First-principles data

With PBE+D3(BJ), we obtain for Sn3ZnO4 (Pmm2) an average volume per atom of 17.4 A^3/atom.
With SevenNet-0 (machine-learned potential), we obtain for orthorhombic BaCuF4 (Cmc2_1, #36) an average volume per atom of 15.1 A^3/atom. In the lab, BaCuF4 (Cmc21) shows a volume of 14.46 Å³/atom (diffraction).
With MEAM (force field), we obtain for MoPt2-type Pt2V an average volume per atom of 14.4 A^3/atom. As measured, it has a volume of 14.39 Å³/atom (diffraction).
With PET-MAD-S 1.6 (machine-learned potential), we obtain for trigonal ordered In0.5Ga0.5Sb (P3m1, #156) an average volume per atom of 32.0 A^3/atom.
Calculations on rhombohedral KO3RbSn2 (R-3m, #166) with PBE+D3(BJ) yield an average volume per atom of 22.2 A^3/atom.
With DFT-PBE, we obtain for SnSiO4 (C2) an average volume per atom of 19.5 A^3/atom.
Calculations on hexagonal Gd2O3 with DFT-PBEsol yield an average volume per atom of 13.9 A^3/atom. Experiment gives Gd2O3 (Ia-3) a volume of 15.80 Å³/atom (293 K, diffraction).
With PET-MAD-S 1.6 (machine-learned potential), we obtain for cubic S2Sn (Fd-3m, #227) an average volume per atom of 23.6 A^3/atom.
With PET-OMat-S (machine-learned potential), we obtain for trigonal GaPt9Sn2 (P-3m1, #164) an average volume per atom of 16.3 A^3/atom.
Calculations on La2YScO6 (R3) with DFT-PBE yield an average volume per atom of 14.9 A^3/atom.
Calculations on monoclinic Bi2In2Ni3 (C2/m, #12) with MACE-MPA-0 (machine-learned potential) yield an average volume per atom of 19.8 A^3/atom.
Calculations on SrZrO2 (R3m) with DFT (r2SCAN) yield an average volume per atom of 19.2 A^3/atom.
With GFN1-xTB (tight binding), we obtain for monoclinic C3GeSi4 (Pm, #6) an average volume per atom of 14.2 A^3/atom.
With DFT-PBE, we obtain for sulvanite-type Cu3Se4Ta (P-43m, #215) an average volume per atom of 23.6 A^3/atom.
Calculations on rhombohedral Ca3O8P2 (R-3m, #166) with PBEsol+D3(BJ) yield an average volume per atom of 11.0 A^3/atom. As measured, it has a volume of 11.42 Å³/atom (diffraction).
With DFT-PBEsol, we obtain for orthorhombic Bi2O2Se (Fmmm, #69) an average volume per atom of 18.2 A^3/atom. Experiment gives Bi2O2Se (I4/mmm) a volume of 18.49 Å³/atom (diffraction).